Relaxed structures from a DFT study of B on O's site in ZrSiO4 (I41/amd)

They can include metastable forms and reference structures, such as a clean host or a free molecule. Learned potentials proposed many of the starting structures, and made any amorphous part.

A periodic cell (BO63Si16Zr16, net moment 1 μB), relaxed in HSE06:
96
Lattice="6.6226 -6.6226 5.988 6.6226 6.6226 5.988 -6.6226 -6.6226 5.988" pbc="T T T"
B 0.451 0.005 1.66
O 1.037 -1.182 2.521
O -1.32 -1.794 2.689
Si -0.113 -1.557 3.715
Zr 3.309 1.661 3.777
O 3.217 -2.862 4.129
O 3.278 -0.447 4.153
O 0.105 -2.813 4.726
O -0.097 -0.382 4.822
Zr 0.016 -4.952 5.22
Si 3.279 -1.663 5.23
O -4.502 -4.984 5.647
O -2.08 -4.962 5.665
O 2.115 -4.982 5.665
O 4.552 -5.026 5.676
O 2.106 1.608 5.721
O 4.54 1.638 5.668
O 4.508 -1.707 6.293
O 2.078 -1.634 6.317
Zr 6.529 4.778 6.576
Si -3.302 -4.978 6.741
Si 3.332 -4.995 6.747
Zr 6.598 -1.742 6.744
Zr -0.014 -1.639 6.705
Si 3.334 1.622 6.763
O 0 -6.178 7.14
O 0.005 -3.746 7.131
O 6.6 -3.861 7.153
O 6.606 0.35 7.168
O 6.678 2.767 7.152
O -3.312 -6.194 7.819
O 3.336 -6.204 7.831
O -3.315 -3.766 7.818
O 3.309 -3.77 7.809
O 3.36 0.407 7.837
O 3.306 2.841 7.83
Zr -3.298 -8.283 8.21
Zr 3.272 -8.306 8.24
Si 0.003 -4.965 8.22
Zr 3.298 -1.684 8.235
Si 6.631 1.569 8.237
Si 6.694 -4.936 8.387
O -1.241 -1.673 8.601
O 1.202 -1.669 8.624
O -1.248 -8.305 8.668
O 1.182 -8.297 8.66
O 5.39 -1.699 8.658
O 7.814 -1.711 8.673
O -1.217 -5.001 9.293
O 1.219 -5.001 9.295
O 5.417 1.641 9.315
O 7.845 1.598 9.315
O 5.41 -4.831 9.407
O 7.864 -4.677 9.504
Si -0.024 -8.34 9.743
Zr 3.333 -4.984 9.744
Si -0.029 -1.697 9.668
Si 6.596 -1.653 9.748
Zr 3.32 1.634 9.741
Zr 9.939 1.631 9.739
O 3.299 -2.893 10.142
O 9.897 -0.456 10.143
O 3.241 -9.524 10.158
O 3.293 -7.085 10.159
O 9.945 -2.878 10.151
O 3.29 -0.467 10.17
O -0.035 -2.955 10.695
O -0.009 -9.56 10.813
O -0.023 -7.124 10.816
O -0.054 -0.498 10.762
O 6.604 -0.411 10.792
O 6.562 -2.812 10.888
Zr 0.037 -11.696 11.25
Si 3.278 -8.306 11.226
Zr 0.009 -5.053 11.205
Si 3.294 -1.693 11.233
Si 9.882 -1.666 11.22
Zr 6.616 -4.904 11.298
O 2.083 -5.007 11.644
O 4.51 -4.96 11.687
O 2.072 -8.304 12.318
O 4.513 -8.323 12.276
O 2.099 -1.784 12.314
O 8.673 -1.661 12.3
O 11.086 -1.687 12.294
O 4.509 -1.648 12.321
Si 3.285 -4.983 12.738
Zr 6.601 -1.637 12.738
O 6.612 -6.191 13.163
O 6.621 -3.751 13.192
O 3.294 -6.205 13.805
O 3.275 -3.769 13.821
Zr 3.285 -8.301 14.214
Si 6.618 -4.986 14.249
O 5.395 -4.993 15.31
O 7.837 -5.022 15.317

A periodic cell (BO63Si16Zr16, charge -1, net moment 2 μB), relaxed in HSE06 with forces of up to 0.39 eV/Å left:
96
Lattice="6.6226 -6.6226 5.988 6.6226 6.6226 5.988 -6.6226 -6.6226 5.988" pbc="T T T"
O -1.243 -1.737 2.682
O 1.243 -1.735 2.682
Si 0 -1.648 3.71
Zr 3.293 1.664 3.755
O 3.329 -2.871 4.163
O 3.304 -0.434 4.158
O 0.001 -2.853 4.823
O 0 -0.41 4.772
Zr -0.001 -4.951 5.243
Si 3.314 -1.651 5.231
O -4.512 -4.943 5.639
O 4.511 -4.942 5.638
O -2.093 -4.971 5.674
O 2.093 -4.972 5.674
O 2.105 1.644 5.695
O 4.532 1.646 5.658
O 2.097 -1.65 6.297
O 4.525 -1.642 6.312
Zr 6.624 4.861 6.618
Si -3.323 -4.966 6.738
Si 3.323 -4.965 6.737
Zr 6.623 -1.661 6.725
Zr 0 -1.648 6.693
Si 3.328 1.647 6.749
O 6.623 2.793 7.14
O 0 -6.176 7.157
O 0 -3.75 7.154
O 6.624 -3.642 7.198
O 6.622 0.399 7.172
B 6.619 -6.306 7.263
O -3.346 -6.176 7.82
O 3.347 -6.176 7.82
O -3.315 -3.746 7.807
O 3.315 -3.746 7.807
O 3.34 0.431 7.819
O 3.317 2.862 7.822
Zr -3.34 -8.282 8.223
Zr 3.34 -8.282 8.225
Si 0 -4.965 8.234
Zr 3.32 -1.657 8.227
Si 6.623 1.616 8.243
Si 6.622 -4.807 8.338
O -1.221 -1.681 8.601
O 1.222 -1.681 8.601
O -1.221 -8.281 8.652
O 1.221 -8.281 8.652
O 5.4 -1.636 8.681
O 7.846 -1.635 8.681
O -1.223 -4.982 9.298
O 1.224 -4.983 9.298
O 5.407 1.647 9.318
O 7.839 1.646 9.318
O 5.398 -4.745 9.432
O 7.847 -4.747 9.432
Si 0 -8.301 9.724
Zr 3.33 -4.958 9.744
Si 0 -1.696 9.662
Si 6.623 -1.626 9.747
Zr 3.305 1.657 9.737
Zr 9.941 1.657 9.736
O 3.32 -7.056 10.146
O 3.307 -2.868 10.141
O 9.938 -2.868 10.141
O 3.294 -9.494 10.152
O 3.307 -0.44 10.152
O 9.941 -0.44 10.152
O 0 -2.937 10.708
O 0 -0.482 10.713
O 0 -9.503 10.804
O 0 -7.07 10.79
O 6.622 -0.402 10.812
O 6.624 -2.809 10.865
Zr 0 -11.656 11.243
Si 3.309 -8.274 11.218
Zr 0 -5.004 11.216
Si 3.325 -1.659 11.221
Si 9.921 -1.66 11.221
Zr 6.622 -4.924 11.261
O 2.09 -4.977 11.646
O 4.518 -4.978 11.684
O 2.098 -8.264 12.3
O 4.527 -8.274 12.285
O 2.119 -1.715 12.287
O 11.127 -1.717 12.287
O 4.535 -1.638 12.302
O 8.711 -1.637 12.302
Si 3.295 -4.976 12.738
Zr 6.623 -1.638 12.734
O 6.623 -6.191 13.135
O 6.624 -3.751 13.163
O 3.284 -6.192 13.807
O 3.304 -3.76 13.81
Zr 3.303 -8.28 14.215
Si 6.623 -4.984 14.224
O 5.394 -4.997 15.275
O 7.852 -4.998 15.275

A periodic cell (BO63Si16Zr16, charge -2, net moment 1 μB), relaxed in HSE06:
96
Lattice="6.6226 -6.6226 5.988 6.6226 6.6226 5.988 -6.6226 -6.6226 5.988" pbc="T T T"
O -1.271 -1.811 2.712
O 1.271 -1.81 2.712
Si 0 -1.638 3.69
Zr 3.287 1.665 3.753
O 3.349 -2.873 4.168
O 3.301 -0.434 4.158
O 0 -2.84 4.831
O 0 -0.41 4.766
Zr 0 -4.941 5.243
Si 3.319 -1.651 5.229
O -4.493 -4.93 5.631
O 4.493 -4.929 5.631
O -2.083 -4.973 5.683
O 2.083 -4.973 5.683
O 2.103 1.643 5.696
O 4.526 1.646 5.655
O 2.099 -1.652 6.291
O 4.521 -1.632 6.319
Zr 6.623 4.907 6.644
Si -3.319 -4.965 6.738
Si 3.319 -4.965 6.739
Zr 0 -1.652 6.686
Zr 6.623 -1.657 6.727
Si 3.327 1.646 6.748
O 6.623 2.792 7.135
B 6.622 -6.285 7.21
O 0 -6.18 7.161
O 0 -3.752 7.155
O 6.623 0.401 7.181
O 6.623 -3.584 7.271
O -3.347 -6.177 7.82
O 3.347 -6.176 7.82
O -3.316 -3.745 7.808
O 3.315 -3.745 7.808
O 3.344 0.427 7.814
O 3.313 2.862 7.818
Zr -3.344 -8.286 8.225
Zr 3.344 -8.286 8.226
Si 0 -4.967 8.236
Zr 3.321 -1.655 8.228
Si 6.623 1.626 8.244
Si 6.623 -4.851 8.316
O -1.225 -1.691 8.586
O 1.225 -1.692 8.586
O -1.219 -8.282 8.655
O 1.219 -8.282 8.655
O 5.391 -1.612 8.697
O 7.854 -1.612 8.697
O -1.229 -4.987 9.29
O 1.23 -4.987 9.29
O 5.406 1.652 9.322
O 7.84 1.652 9.322
O 5.396 -4.752 9.432
O 7.849 -4.753 9.431
Si 0 -8.294 9.734
Zr 3.336 -4.958 9.742
Si 0 -1.711 9.651
Zr 3.294 1.661 9.736
Zr 9.951 1.661 9.736
Si 6.623 -1.619 9.75
O 3.322 -7.057 10.146
O 3.306 -2.866 10.144
O 9.94 -2.866 10.143
O 3.274 -9.496 10.156
O 3.299 -0.438 10.154
O 9.948 -0.438 10.154
O 0 -2.962 10.673
O 0 -0.492 10.678
O 0 -9.478 10.827
O 0 -7.047 10.78
O 6.623 -0.398 10.819
O 6.623 -2.807 10.863
Si 3.304 -8.274 11.217
Zr 0 -4.984 11.222
Zr 6.622 -4.925 11.249
Si 3.325 -1.657 11.223
Si 9.921 -1.657 11.224
Zr 0 -11.678 11.291
O 2.096 -4.976 11.643
O 4.52 -4.98 11.684
O 2.102 -8.254 12.306
O 4.524 -8.275 12.279
O 2.127 -1.713 12.295
O 11.119 -1.714 12.295
O 4.541 -1.638 12.298
O 8.705 -1.637 12.298
Si 3.296 -4.976 12.736
Zr 6.623 -1.642 12.74
O 6.623 -6.194 13.124
O 6.623 -3.756 13.157
O 3.279 -6.195 13.802
O 3.31 -3.761 13.806
Zr 3.301 -8.278 14.216
Si 6.623 -4.991 14.224
O 5.373 -5.006 15.243
O 7.873 -5.006 15.243

A periodic cell (BO63Si16Zr16, charge -3), relaxed in HSE06:
96
Lattice="6.6226 -6.6226 5.988 6.6226 6.6226 5.988 -6.6226 -6.6226 5.988" pbc="T T T"
O -1.284 -1.837 2.728
O 1.283 -1.833 2.727
Si 0 -1.625 3.68
Zr 3.281 1.663 3.748
O 3.345 -2.864 4.16
O 3.299 -0.429 4.16
O 0.001 -2.83 4.831
O -0.001 -0.407 4.769
Zr 0 -4.933 5.235
Si 3.318 -1.65 5.226
O -4.46 -4.9 5.6
O 4.46 -4.897 5.599
O 4.524 1.646 5.647
O -2.066 -4.972 5.692
O 2.065 -4.973 5.691
O 2.105 1.642 5.699
O 2.099 -1.653 6.289
O 4.517 -1.633 6.317
Si -3.317 -4.966 6.732
Si 3.317 -4.966 6.732
Zr 6.623 -1.666 6.716
Zr 0 -1.646 6.679
Si 3.33 1.645 6.746
Zr 6.624 4.976 6.659
O 6.623 2.793 7.12
O 0 -6.181 7.165
O 0 -3.747 7.158
O 6.622 0.4 7.178
B 6.617 -6.303 7.264
O 6.626 -3.562 7.313
O -3.327 -6.177 7.817
O 3.328 -6.177 7.816
O -3.321 -3.746 7.806
O 3.32 -3.746 7.806
O 3.358 0.42 7.803
O 3.316 2.862 7.811
Zr -3.349 -8.286 8.22
Zr 3.35 -8.287 8.22
Si 0 -4.966 8.235
Zr 3.325 -1.654 8.226
Si 6.623 1.634 8.233
Si 6.622 -4.872 8.315
O -1.225 -1.686 8.586
O 1.226 -1.686 8.586
O -1.218 -8.288 8.658
O 1.219 -8.288 8.658
O 5.388 -1.6 8.702
O 7.858 -1.598 8.702
O -1.233 -4.984 9.284
O 1.233 -4.985 9.284
O 5.407 1.657 9.316
O 7.838 1.656 9.316
O 7.847 -4.752 9.449
O 5.398 -4.748 9.45
Si 0 -8.304 9.743
Zr 3.342 -4.96 9.736
Si 0 -1.719 9.651
Si 6.623 -1.612 9.749
Zr 3.28 1.668 9.731
Zr 9.966 1.668 9.731
O 3.277 -9.488 10.148
O 3.326 -7.052 10.148
O 3.313 -2.866 10.138
O 9.932 -2.866 10.137
O 3.298 -0.44 10.153
O 9.949 -0.44 10.154
O 0 -2.978 10.652
O 0.001 -0.506 10.685
O 0 -9.474 10.845
O 0 -7.039 10.771
O 6.622 -0.392 10.818
O 6.624 -2.799 10.863
Si 3.305 -8.273 11.214
Zr 0 -4.976 11.223
Si 3.331 -1.66 11.222
Si 9.915 -1.66 11.222
Zr 6.622 -4.919 11.251
Zr 0 -11.779 11.463
O 2.099 -4.977 11.635
O 4.518 -4.98 11.687
O 2.106 -8.254 12.305
O 4.524 -8.277 12.277
O 2.145 -1.735 12.297
O 11.101 -1.738 12.297
O 4.551 -1.637 12.291
O 8.695 -1.636 12.291
Si 3.293 -4.978 12.734
Zr 6.623 -1.64 12.747
O 6.623 -6.194 13.117
O 6.623 -3.755 13.154
O 3.265 -6.202 13.791
O 3.306 -3.761 13.799
Zr 3.298 -8.276 14.214
Si 6.623 -4.992 14.231
O 5.347 -5.014 15.202
O 7.899 -5.014 15.201

A periodic cell (BO63Si16Zr16, charge +5), relaxed in DD-RSH-CAM with forces of up to 0.12 eV/Å left:
96
Lattice="6.6226 -6.6226 5.988 6.6226 6.6226 5.988 -6.6226 -6.6226 5.988" pbc="T T T"
O -1.206 -1.795 2.609
O 1.201 -1.753 2.657
Si -0.025 -1.738 3.739
Zr 3.328 1.642 3.732
O 3.32 -0.479 4.14
O 3.404 -2.913 4.181
O -0.027 -0.469 4.748
O -0.012 -2.907 4.879
Zr -0.024 -5.047 5.116
Si 3.331 -1.678 5.232
O -2.085 -4.924 5.64
O 2.099 -4.905 5.622
O 2.114 1.673 5.611
O -4.532 -5.02 5.671
O 4.535 1.643 5.66
O 4.601 -5.234 5.766
O 2.102 -1.665 6.286
O 4.527 -1.699 6.328
B 4.863 -6.435 6.625
Zr 0.009 -1.489 6.645
Si -3.284 -4.964 6.735
Si 3.236 -4.894 6.71
Si 3.313 1.652 6.707
Zr 6.632 -1.66 6.774
Zr 6.778 4.695 6.808
O 6.244 -6.275 7.11
O 0.035 -5.997 7.056
O 6.636 -3.83 7.082
O 6.633 0.385 7.143
O 6.612 2.768 7.128
O 3.716 -6.28 7.542
O -3.287 -6.182 7.797
O -3.273 -3.765 7.821
O 3.245 -3.81 7.85
O 3.297 0.458 7.798
O 3.362 2.867 7.793
O 0.034 -3.472 7.885
Si 6.574 -4.972 8.216
Zr 3.314 -1.613 8.215
Si 6.618 1.564 8.215
Zr 3.249 -8.394 8.341
Zr -3.253 -8.244 8.25
Si 0.034 -5.041 8.331
O -1.181 -8.211 8.606
O 1.206 -8.199 8.614
O 5.43 -1.698 8.65
O 7.846 -1.715 8.628
O -1.22 -1.516 8.644
O 1.256 -1.506 8.663
O 7.82 -5.067 9.214
Si 0.017 -2.359 9.203
O 1.283 -5.179 9.337
O 5.394 -4.926 9.296
O 5.419 1.593 9.282
O 7.823 1.633 9.27
O -1.182 -5.133 9.377
Zr 9.904 1.66 9.608
Si 0.001 -8.199 9.687
Si 6.649 -1.7 9.707
Zr 3.343 1.618 9.711
Zr 3.335 -4.902 9.84
O 3.331 -7.077 10.099
O 3.363 -0.42 10.143
O 9.834 -0.388 10.078
O 3.247 -9.5 10.161
O 3.288 -2.841 10.155
O 10.086 -2.834 10.166
O 0.022 -9.436 10.744
O 0.034 -2.888 10.716
O 0.002 -7.094 10.84
O 6.677 -2.878 10.815
O 6.668 -0.487 10.79
Zr 0.13 -11.322 11.096
Si 9.992 -1.571 11.142
Si 3.307 -8.26 11.221
Zr -0.003 -5.082 11.23
Zr 6.65 -4.948 11.181
Si 3.331 -1.624 11.213
O 4.54 -4.927 11.637
O 2.116 -4.932 11.655
O 11.429 -1.134 12.003
O 2.104 -8.27 12.295
O 4.531 -8.261 12.271
O 8.927 -1.657 12.345
O 2.074 -1.58 12.258
O 4.529 -1.649 12.3
Si 3.333 -4.933 12.712
Zr 6.632 -1.666 12.678
O 6.635 -6.109 13.07
O 6.64 -3.711 13.156
O 3.338 -6.143 13.771
O 3.313 -3.728 13.79
Zr 3.33 -8.272 14.179
Si 6.631 -4.946 14.195
O 5.465 -4.987 15.335
O 7.85 -4.955 15.28

A periodic cell (BO63Si16Zr16, charge +4, net moment 1 μB), relaxed in DD-RSH-CAM with forces of up to 0.16 eV/Å left:
96
Lattice="6.6226 -6.6226 5.988 6.6226 6.6226 5.988 -6.6226 -6.6226 5.988" pbc="T T T"
O 1.13 -1.626 2.583
Zr 3.339 1.663 3.696
Si 0.064 -1.581 3.778
O 3.295 -0.465 4.141
O 3.31 -2.884 4.164
O -0.023 -2.842 4.75
O 0.087 -0.406 4.862
Zr 0.032 -4.966 5.231
Si 3.334 -1.671 5.228
O -4.522 -4.965 5.644
O -2.093 -4.935 5.639
O 2.128 1.64 5.646
O 4.539 1.617 5.621
O 2.185 -5.074 5.733
O 4.626 -5.019 5.686
O 2.14 -1.684 6.326
O 4.556 -1.668 6.292
Zr 6.678 4.83 6.637
Si -3.304 -4.94 6.718
Zr 6.661 -1.61 6.712
Si 3.342 1.567 6.693
Si 3.429 -5.013 6.755
Zr 0.047 -1.646 6.762
O 0.004 -6.164 7.129
O 6.609 -3.864 7.12
O 0.04 -3.745 7.127
O 6.648 0.461 7.136
O 6.579 2.874 7.178
O -3.336 -6.144 7.806
O -3.32 -3.725 7.776
O 3.347 0.404 7.793
O 3.352 2.777 7.774
O 3.633 -6.321 7.853
O 3.36 -3.844 7.87
Zr 3.137 -8.526 8.067
Si -0.005 -4.952 8.198
Si 6.703 -5.017 8.201
Zr 3.351 -1.626 8.185
Si 6.648 1.64 8.246
Zr -3.293 -8.265 8.25
O -1.206 -8.263 8.63
O 1.211 -8.223 8.624
O 5.442 -1.671 8.605
O 7.852 -1.67 8.59
O 5.364 -7.827 8.712
O -1.169 -1.616 8.655
O 1.247 -1.613 8.669
B 4.614 -6.615 8.954
O 5.347 -5.391 9.162
O 1.212 -4.984 9.29
O -1.198 -4.946 9.285
O 7.788 -4.931 9.348
O 5.436 1.648 9.309
O 7.857 1.655 9.323
Si -0.009 -8.236 9.703
Si 6.647 -1.668 9.686
Si 0.032 -1.606 9.735
Zr 3.365 1.639 9.745
Zr 9.953 1.643 9.729
Zr 3.142 -4.7 9.862
O 3.351 -9.388 10.059
O 3.651 -6.917 10.065
O 9.962 -2.883 10.102
O 9.978 -0.46 10.128
O 3.339 -0.384 10.14
O 3.319 -2.757 10.16
O 6.574 -2.896 10.744
O 0.039 -9.438 10.784
O 0.004 -7.035 10.778
O 0.055 -2.859 10.786
O 6.646 -0.465 10.778
O 0.018 -0.432 10.886
Zr 0.043 -11.488 11.093
Si 3.423 -8.219 11.173
Zr -0.043 -4.991 11.21
Si 9.97 -1.686 11.174
Si 3.32 -1.546 11.24
Zr 6.691 -4.942 11.319
O 4.513 -4.866 11.615
O 2.091 -4.9 11.674
O 2.166 -8.137 12.176
O 8.726 -1.711 12.238
O 4.589 -8.253 12.274
O 11.151 -1.743 12.297
O 2.099 -1.605 12.29
O 4.516 -1.599 12.308
Si 3.339 -4.919 12.74
Zr 6.572 -1.616 12.662
O 6.645 -6.137 13.146
O 6.672 -3.717 13.127
O 3.357 -6.14 13.792
O 3.313 -3.719 13.81
Zr 3.351 -8.255 14.187
Si 6.653 -4.924 14.204
O 5.451 -4.915 15.282
O 7.871 -4.914 15.267

A periodic cell (BO63Si16Zr16, charge +3), relaxed in DD-RSH-CAM with forces of up to 0.17 eV/Å left:
96
Lattice="6.6226 -6.6226 5.988 6.6226 6.6226 5.988 -6.6226 -6.6226 5.988" pbc="T T T"
O 1.139 -1.619 2.594
Zr 3.341 1.664 3.719
Si 0.054 -1.558 3.773
O 3.282 -2.865 4.148
O 3.296 -0.45 4.159
O -0.069 -2.826 4.736
O 0.103 -0.398 4.867
Zr 0.015 -4.966 5.232
Si 3.311 -1.665 5.234
O -2.099 -4.963 5.643
O 4.605 -4.89 5.599
O 4.543 1.647 5.648
O 2.17 -5.051 5.716
O -4.533 -5.007 5.668
O 2.13 1.667 5.663
O 2.113 -1.691 6.327
O 4.53 -1.685 6.303
Zr 6.681 4.846 6.643
Si -3.303 -4.963 6.728
Si 3.436 -4.937 6.692
Zr 6.642 -1.632 6.738
Si 3.343 1.625 6.727
Zr 0.004 -1.643 6.753
O 0 -6.162 7.132
O 6.658 -3.847 7.099
O 0.023 -3.745 7.124
O 6.645 0.456 7.147
O 6.593 2.876 7.185
O 3.845 -6.262 7.696
O -3.321 -6.166 7.814
O -3.297 -3.752 7.799
O 3.339 0.428 7.805
O 3.349 2.833 7.817
O 3.34 -3.845 7.863
Zr 3.181 -8.414 8.22
Zr -3.295 -8.27 8.243
Si 0.004 -4.952 8.204
Si 6.704 -5.02 8.169
Zr 3.325 -1.654 8.209
Si 6.643 1.641 8.248
B 5.183 -6.396 8.264
O -1.216 -8.254 8.637
O 1.187 -8.24 8.624
O 5.431 -1.684 8.623
O 7.841 -1.661 8.634
O 5.374 -7.775 8.709
O -1.184 -1.625 8.655
O 1.229 -1.616 8.664
O 5.358 -5.267 9.207
O 1.228 -5.002 9.274
O 7.818 -4.959 9.308
O -1.187 -4.946 9.298
O 5.432 1.638 9.313
O 7.846 1.659 9.331
Si -0.019 -8.233 9.712
Si 6.632 -1.668 9.709
Si 0.02 -1.613 9.734
Zr 3.357 1.622 9.741
Zr 9.95 1.648 9.713
Zr 3.208 -4.89 9.849
O 3.334 -9.462 10.12
O 3.238 -7.038 10.11
O 9.944 -2.872 10.14
O 3.337 -0.443 10.134
O 3.322 -2.85 10.16
O 9.993 -0.452 10.166
O 0.026 -9.446 10.775
O -0.005 -7.042 10.798
O 0.051 -2.86 10.786
O 6.594 -2.896 10.765
O 6.632 -0.463 10.797
O 0.011 -0.43 10.875
Zr 0.04 -11.488 11.085
Si 3.309 -8.241 11.207
Zr -0.025 -4.99 11.215
Si 9.978 -1.675 11.226
Si 3.33 -1.63 11.223
Zr 6.692 -4.949 11.299
O 4.521 -4.946 11.633
O 2.095 -4.921 11.674
O 2.105 -8.273 12.288
O 4.529 -8.227 12.276
O 11.186 -1.755 12.319
O 2.109 -1.634 12.286
O 4.524 -1.642 12.304
O 8.758 -1.648 12.312
Si 3.33 -4.949 12.74
Zr 6.596 -1.625 12.683
O 6.654 -6.148 13.141
O 6.666 -3.729 13.123
O 3.323 -6.16 13.807
O 3.32 -3.74 13.804
Zr 3.324 -8.275 14.214
Si 6.655 -4.934 14.195
O 5.447 -4.931 15.26
O 7.864 -4.926 15.271

A periodic cell (BO63Si16Zr16, charge +2, net moment 1 μB), relaxed in DD-RSH-CAM with forces of up to 0.23 eV/Å left:
96
Lattice="6.6226 -6.6226 5.988 6.6226 6.6226 5.988 -6.6226 -6.6226 5.988" pbc="T T T"
O 1.195 -1.639 2.595
O -1.191 -1.285 2.608
Si 0.069 -1.579 3.731
Zr 3.307 1.62 3.708
O 3.296 -2.903 4.147
O 3.319 -0.488 4.149
O -0.048 -2.838 4.719
O 0.039 -0.409 4.817
Zr 0.019 -4.976 5.227
Si 3.324 -1.7 5.224
O -4.522 -5.049 5.646
O -2.096 -4.984 5.636
O 4.607 -4.919 5.563
O 2.13 1.632 5.641
O 4.544 1.605 5.632
O 2.191 -5.098 5.711
O 2.115 -1.71 6.301
O 4.535 -1.731 6.305
Zr 6.684 4.788 6.603
Si -3.305 -4.999 6.719
Si 3.466 -4.985 6.684
Zr 0.003 -1.651 6.718
Zr 6.645 -1.706 6.736
Si 3.339 1.587 6.705
O 0.008 -6.18 7.122
O 6.626 -3.961 7.101
O 0.037 -3.765 7.113
O 6.641 0.38 7.153
O 6.603 2.796 7.159
O 3.971 -6.302 7.649
B 5.4 -6.634 7.844
O -3.301 -6.203 7.801
O 3.347 -3.884 7.838
O -3.31 -3.787 7.786
O 3.343 0.388 7.787
O 3.334 2.793 7.803
Zr 3.219 -8.441 8.202
Zr -3.289 -8.306 8.231
Si 0.031 -4.972 8.202
Zr 3.325 -1.698 8.204
Si 6.639 1.583 8.235
Si 6.492 -4.988 8.34
O -1.201 -8.294 8.635
O 1.211 -8.272 8.631
O -1.185 -1.666 8.63
O 5.436 -1.727 8.639
O 7.841 -1.695 8.62
O 1.232 -1.645 8.627
O -1.175 -4.979 9.285
O 1.259 -5.042 9.26
O 7.795 -5.027 9.296
O 5.425 1.613 9.299
O 7.838 1.623 9.327
O 5.392 -4.675 9.5
Si -0.003 -8.284 9.709
Si 0.026 -1.655 9.698
Si 6.647 -1.665 9.715
Zr 3.351 1.593 9.721
Zr 9.948 1.61 9.712
Zr 3.314 -4.918 9.858
O 3.346 -9.498 10.106
O 3.299 -7.077 10.084
O 9.908 -2.913 10.113
O 3.353 -0.468 10.122
O 3.279 -2.865 10.151
O 9.995 -0.498 10.158
O 0.056 -2.907 10.738
O 0.036 -9.5 10.773
O -0.002 -7.097 10.799
O 6.708 -2.827 10.838
O 0.02 -0.466 10.821
O 6.627 -0.439 10.775
Zr 0.043 -11.552 11.084
Si 3.32 -8.275 11.188
Zr -0.012 -5.037 11.19
Si 3.335 -1.653 11.215
Si 9.962 -1.726 11.209
Zr 6.649 -4.925 11.269
O 2.091 -4.974 11.663
O 4.505 -4.994 11.708
O 2.109 -8.311 12.264
O 4.526 -8.269 12.269
O 11.161 -1.874 12.283
O 4.538 -1.678 12.287
O 2.126 -1.649 12.281
O 8.763 -1.644 12.316
Zr 6.616 -1.643 12.687
Si 3.29 -4.994 12.76
O 6.653 -6.181 13.126
O 6.663 -3.751 13.131
O 3.281 -6.205 13.823
O 3.284 -3.779 13.815
Zr 3.329 -8.315 14.202
Si 6.652 -4.971 14.183
O 5.441 -4.973 15.244
O 7.864 -4.965 15.259

A periodic cell (BO63Si16Zr16, charge +1), relaxed in DD-RSH-CAM with forces of up to 0.13 eV/Å left:
96
Lattice="6.6226 -6.6226 5.988 6.6226 6.6226 5.988 -6.6226 -6.6226 5.988" pbc="T T T"
B 1.087 0.045 1.749
O 1.155 -1.268 2.604
O -1.226 -1.584 2.658
Si -0.057 -1.528 3.749
Zr 3.302 1.743 3.898
O 3.269 -2.828 4.148
O 3.317 -0.409 4.128
O 0.051 -2.788 4.753
O -0.019 -0.364 4.852
Si 3.307 -1.609 5.229
Zr -0.007 -4.933 5.26
O -4.571 -4.844 5.585
O -2.17 -5.055 5.75
O 4.532 -5.008 5.689
O 2.108 -4.942 5.676
O 4.541 1.681 5.708
O 2.129 1.661 5.771
O 2.106 -1.601 6.312
O 4.519 -1.648 6.306
Zr 6.606 4.87 6.622
Si -3.452 -4.959 6.727
Zr 0.006 -1.615 6.733
Si 3.317 -4.957 6.757
Zr 6.61 -1.696 6.77
Si 3.351 1.665 6.81
O -0.022 -3.732 7.145
O 0.008 -6.143 7.162
O 6.644 -3.913 7.165
O 6.62 0.405 7.195
O 6.662 2.82 7.188
O -3.98 -6.257 7.653
O 3.309 -6.157 7.845
O 3.322 -3.743 7.82
O -3.332 -3.84 7.872
O 3.363 0.455 7.874
O 3.352 2.881 7.864
Zr -3.259 -8.368 8.222
Si -0.019 -4.935 8.243
Zr 3.309 -1.653 8.244
Zr 3.304 -8.262 8.262
Si 6.626 1.621 8.266
Si 6.796 -4.956 8.414
O -1.222 -1.634 8.636
O 1.202 -1.645 8.644
O 1.199 -8.266 8.679
O -1.22 -8.24 8.675
O 5.417 -1.655 8.661
O 7.824 -1.691 8.689
O -1.253 -5.006 9.29
O 1.19 -4.942 9.322
O 7.835 1.65 9.34
O 5.466 -4.958 9.362
O 5.424 1.663 9.361
O 7.871 -4.566 9.583
Zr 3.341 -4.96 9.737
Si -0.015 -1.646 9.705
Si -0.004 -8.267 9.755
Si 6.608 -1.623 9.76
Zr 9.918 1.641 9.761
Zr 3.311 1.657 9.753
O 3.372 -2.87 10.14
O 3.335 -9.479 10.167
O 3.3 -7.063 10.18
O 9.99 -2.823 10.192
O 3.26 -0.46 10.195
O 9.906 -0.427 10.157
O -0.031 -2.885 10.748
O -0.03 -9.482 10.823
O 0.006 -7.072 10.84
O -0.022 -0.44 10.793
O 6.63 -0.39 10.811
O 6.53 -2.771 10.898
Zr -0.01 -11.582 11.173
Si 3.303 -8.28 11.246
Zr 0.022 -4.993 11.237
Si 3.314 -1.69 11.242
Zr 6.611 -4.875 11.313
Si 9.926 -1.609 11.254
O 2.096 -4.978 11.656
O 4.504 -4.947 11.678
O 2.098 -8.315 12.333
O 4.514 -8.287 12.316
O 2.128 -1.889 12.308
O 8.715 -1.637 12.32
O 11.127 -1.595 12.322
O 4.503 -1.585 12.355
Si 3.293 -4.987 12.739
Zr 6.634 -1.603 12.743
O 6.602 -6.148 13.17
O 6.595 -3.719 13.184
O 3.289 -6.193 13.813
O 3.304 -3.786 13.838
Zr 3.305 -8.285 14.231
Si 6.606 -4.944 14.237
O 7.825 -4.952 15.287
O 5.395 -4.944 15.309
